DFT results

Q: What does r2SCAN meta-GGA give for Pu2TaRh9 [P-3m1]?
A: The near-Fermi-level density of states (DOS, window half-width ≈ 0.4 eV) is 1.884 states/eV per atom.

Task: estimate the r2SCAN meta-GGA result for hexagonal BaFeO3.
Answer: near-Fermi-level density of states (DOS, window half-width ≈ 0.4 eV) 0.227 states/eV per atom, spin polarization around the Fermi energy -90.33 % and maximum spin magnetic moment on a single atom 3.737 μ_B

Q: What does HSE06 hybrid DFT give for Te at the P position in CaRuFeP2 [I-4m2] (on 1 of 10 sublattice sites)?
A: The near-Fermi-level density of states (DOS, window half-width ≈ 0.4 eV) is 0.237 states/eV per atom.

Task: estimate the HSE06 hybrid DFT result for YAg2Al2 [Fmmm].
Answer: near-Fermi-level density of states (DOS, window half-width ≈ 0.4 eV) 0.403 states/eV per atom

Task: estimate the SCAN result for Cd at the Mg position in C15b MgLaNi4 (on 1 of 4 sublattice sites).
Answer: near-Fermi-level density of states (DOS, window half-width ≈ 0.4 eV) 0.803 states/eV per atom

Task: estimate the r2SCAN+D3(BJ) result for Zn at the Si position in A15 W3Si (on 1 of 8 sublattice sites).
Answer: near-Fermi-level density of states (DOS, window half-width ≈ 0.4 eV) 0.401 states/eV per atom

Task: estimate the BLYP result for LaMn2B2 [Fmmm].
Answer: near-Fermi-level density of states (DOS, window half-width ≈ 0.4 eV) 0.738 states/eV per atom, spin polarization around the Fermi energy -8.23 % and maximum spin magnetic moment on a single atom 1.613 μ_B

Task: estimate the HSE12 result for Cu at the Co position in TiCoNiZn [I-4m2] (on 1 of 8 sublattice sites).
Answer: near-Fermi-level density of states (DOS, window half-width ≈ 0.4 eV) 0.309 states/eV per atom

Q: What does vdW-DF3-opt2 give for Au at the Si position in ditantalum silicide [I4/mcm] (on 1 of 8 sublattice sites)?
A: The near-Fermi-level density of states (DOS, window half-width ≈ 0.4 eV) is 0.608 states/eV per atom.

Task: estimate the r2SCAN meta-GGA result for Zr3HfTi2GeSi2 [Amm2].
Answer: near-Fermi-level density of states (DOS, window half-width ≈ 0.4 eV) 0.624 states/eV per atom and ΔH_mix relative to Zr3Ti3GeSi2 (P-62m) and Zr3Hf3GeSi2 (P-62m) 6.136 meV per atom

Q: What does MS1 give for Mn at the Fe position in FeAl3Si2 [I4cm] (on 1 of 4 sublattice sites)?
A: The near-Fermi-level density of states (DOS, window half-width ≈ 0.4 eV) is 0.252 states/eV per atom.

Task: estimate the r2SCAN meta-GGA result for Br at the S position (site 1 of 2) in Sn4AsSeS2 [P2/m] (on 1 of 8 sublattice sites).
Answer: near-Fermi-level density of states (DOS, window half-width ≈ 0.4 eV) 0.290 states/eV per atom

Task: estimate the HSE06 hybrid DFT result for Pd at the Ir position in ZrIr2Zn [Fm-3m] (on 1 of 16 sublattice sites).
Answer: near-Fermi-level density of states (DOS, window half-width ≈ 0.4 eV) 0.184 states/eV per atom

Task: estimate the r2SCAN meta-GGA result for vanadium at the W position in ZnWN2 [P63mc] (on 1 of 8 sublattice sites).
Answer: near-Fermi-level density of states (DOS, window half-width ≈ 0.4 eV) 0.086 states/eV per atom

Task: estimate the HSE06 hybrid DFT result for Ga at the Ge position in Cu2GeSSe2 [Cm] (on 1 of 5 sublattice sites).
Answer: near-Fermi-level density of states (DOS, window half-width ≈ 0.4 eV) 0.141 states/eV per atom

Q: What does r2SCAN meta-GGA give for Se at the P position in BaPdCu5P2 [P4/mmm] (on 1 of 8 sublattice sites)?
A: The near-Fermi-level density of states (DOS, window half-width ≈ 0.4 eV) is 0.352 states/eV per atom.

Q: What does GGA-PBEsol give for BaSi2 [P6/mmm]?
A: The near-Fermi-level density of states (DOS, window half-width ≈ 0.4 eV) is 0.526 states/eV per atom.

Task: estimate the GGA-PBEsol result for MgCdGa7 [Imm2].
Answer: near-Fermi-level density of states (DOS, window half-width ≈ 0.4 eV) 0.366 states/eV per atom, highest Γ-point phonon frequency of the simulation cell 213.2 1/cm and ΔH_mix relative to MgCd8 (I4/mmm) and MgGa8 (I4/mmm) 10.94 meV per atom

Q: What does mBEEF give for Au3Sn2Bi2 [C2/m]?
A: The near-Fermi-level density of states (DOS, window half-width ≈ 0.4 eV) is 0.380 states/eV per atom.

Q: What does HSE03 give for a neutral Sc-on-Y antisite in YScSe2 [P-3m1] (36-atom simulation cell)?
A: The near-Fermi-level density of states (DOS, window half-width ≈ 0.4 eV) is 0.515 states/eV per atom.

Q: What does GAM give for Pd8Au3 [C2/m]?
A: The near-Fermi-level density of states (DOS, window half-width ≈ 0.4 eV) is 1.480 states/eV per atom.

Q: What does r2SCAN+rVV10 give for Si at the Sn position in Cu2SnTe3 [Cm] (on 1 of 5 sublattice sites)?
A: The near-Fermi-level density of states (DOS, window half-width ≈ 0.4 eV) is 0.152 states/eV per atom.

Q: What does GGA-PBEsol give for Co3PdN [Pm-3m]?
A: The near-Fermi-level density of states (DOS, window half-width ≈ 0.4 eV) is 1.095 states/eV per atom, the spin polarization around the Fermi energy is -56.98 % and the maximum spin magnetic moment on a single atom is 1.485 μ_B.
As measured, Co3PdN (Pm-3m) has an ordered moment of 1.2 μB (film, for Co, magnetometry).

Q: What does r2SCAN meta-GGA give for a neutral H interstitial in YbCuPbSe3 [Cmcm] (36-atom cell) (remark: doubtful)?
A: The near-Fermi-level density of states (DOS, window half-width ≈ 0.4 eV) is 2.150 states/eV per atom.

Task: estimate the OFR2 result for Ni3Sn [I4/mmm].
Answer: near-Fermi-level density of states (DOS, window half-width ≈ 0.4 eV) 0.966 states/eV per atom

Task: estimate the GGA-PBEsol result for La12AgAl3 [P4/mmm].
Answer: near-Fermi-level density of states (DOS, window half-width ≈ 0.4 eV) 1.213 states/eV per atom

Q: What does vdW-DF3-opt2 give for Ba3AuGa [Fmmm]?
A: The near-Fermi-level density of states (DOS, window half-width ≈ 0.4 eV) is 0.855 states/eV per atom.

Task: estimate the BLYP result for Hf3ZrC2N2 [C2/m].
Answer: near-Fermi-level density of states (DOS, window half-width ≈ 0.4 eV) 0.235 states/eV per atom

Task: estimate the GGA-PBEsol result for Nb substituting for Rh in RhCo3 [Pm-3m] (1 in 8).
Answer: near-Fermi-level density of states (DOS, window half-width ≈ 0.4 eV) 1.345 states/eV per atom, spin polarization around the Fermi energy -33.88 %, net spin magnetization integrated over the cell 40.65 μ_B and maximum spin magnetic moment on a single atom 1.635 μ_B

Task: estimate the rMS-RPBEl result for La2CoIr3 [R-3m].
Answer: near-Fermi-level density of states (DOS, window half-width ≈ 0.4 eV) 0.944 states/eV per atom

Q: What does r2SCAN meta-GGA give for Hf at the W position (site 1 of 2) in Ta2W2Mo3P7 [P3m1] (on 1 of 8 sublattice sites)?
A: The near-Fermi-level density of states (DOS, window half-width ≈ 0.4 eV) is 0.337 states/eV per atom.

Task: estimate the GGA-PBEsol result for W at the Nb position in niobium monoxide [Pm-3m] (16.7% W doping).
Answer: near-Fermi-level density of states (DOS, window half-width ≈ 0.4 eV) 0.478 states/eV per atom